Simulation summary

Rb₃Cl₂I (space group P6̄m2) by PBE (remark: doubtful: it includes the strain energy of another functional's geometry) => formation energy -1.78 eV per atom
GaAlAs₂ (space group Cm), +1% biaxial strain in the (001) plane by r2SCAN => lattice constant a 15.04 Å, lattice constant b 4.040 Å, lattice constant c 9.494 Å, density 4.429 g/cm³, mean distance to the nearest neighbour 2.458 Å, shortest distance from Al to its first shell of neighbours 2.457 Å
ZrTiS₂Se₂ (space group P3m1), -3% biaxial strain in the (0001) plane by LDA => energy relative to the unstrained cell 16.35 meV/atom, mean in-plane stress, positive in tension -4.671 GPa
SnSi5C6 (space group R3), -0.75% uniaxial strain along [1-100] by PBE => volume 11.3 Å³ per atom
NiO (space group R3̄m), +3.6% shear strain between [1-100] and [0001] by PBEsol => net magnetic moment 0.00 μB per atom
RuV₄TaO₁₂ (space group Cmmm) by PBE => density 5.989 g/cm³, mean distance to the nearest neighbour 1.918 Å, lattice constant a 6.585 Å, lattice constant b 6.594 Å, lattice constant c 8.656 Å, mean distance from the Ru site to its 6 nearest neighbours 2.021 Å
GdCo3B2 (space group P6/mmm) by AM05 => net magnetic moment 1.16 μB per atom [lab value: saturation moment per atom = 1.15 μB (magnetization)]
BaSrHf2O6 (space group Pmm2) by PBE (remark: doubtful) => hole mass (harmonic mean over directions) 1.331 m_e
YCoGa₅ (space group P4/mmm) by PBEsol => density of states within about 0.2 eV of the Fermi level 0.271 states/eV per atom
HfSnSe₄ (space group P3̄m1) by HSEsol => computed band gap 0.86 eV
ZrTa2 (space group I4/mmm) by PBEsol => volume 19.2 Å³ per atom
PtPd₂NiSi₄ (space group Pm), at 1.5 GPa by PBEsol => volume 13.9 Å³ per atom